{"formula": "LiTm2AsS2", "sg": "#194", "xc": "HSE06", "remark": "4f levels left out", "computed least direct gap [eV]": 2.02}
{"formula": "doped Al3GaAs3P layer (d = 1.15 µm, N = 1·10¹⁵ cm⁻³)", "xc": "VASP (PBE)", "remark": "an upper limit", "log10 of the tunnelling current at breakdown [A/cm²]": -20}
{"formula": "Na2BaTe2", "sg": "#164", "xc": "r2SCAN+rVV10", "volume [Å³/atom]": 36.1}
{"formula": "BiHgO2Cl", "sg": "#166", "xc": "HSE06", "computed band gap [eV]": 3.13}
{"formula": "NaNbF6", "sg": "#148", "xc": "r2SCAN", "density [g/cm³]": 2.83, "energy above competing phases [meV/atom]": -48, "cohesive energy [eV/atom]": 4.96}
{"formula": "ScGeSbO6", "sg": "#149", "case": "pH: 7", "xc": "a Pourbaix diagram (r2SCAN, with tabulated energies of ions and oxides)", "driving force to decompose in water at pH 7 and 1.23 V [eV per atom]": 0.03, "share of its atoms other than O and H that dissolve or leave as gas at pH 7 and 1.23 V [%]": 33, "volume of the solids with oxygen that it turns into at pH 7 and 1.23 V, over its own": 0.7}
{"formula": "CaYCuI6(001) slab", "sg": "#5", "xc": "r2SCAN+rVV10", "ionization potential [eV]": 5.84}
{"formula": "MgGaB3", "sg": "R-3m", "xc": "r2SCAN", "computed band gap [eV]": 0.00}
{"formula": "RbBi2Br7", "sg": "#2", "xc": "r2SCAN+rVV10", "formation energy [eV/atom]": -1.07}
{"formula": "KIr2P2", "sg": "I4/mmm", "xc": "PBE", "volume [Å³/atom]": 20.7}
{"formula": "ZrO2: monoclinic ZrO2 with 3 O removed, in charge state +1, structure f1cb01", "xc": "Our DFT code (PBEsol)", "energy from the start [eV]": 0.07}
{"formula": "Ba4Al2Hf2O11", "sg": "#166", "xc": "r2SCAN", "formation energy [eV/atom]": -3.41}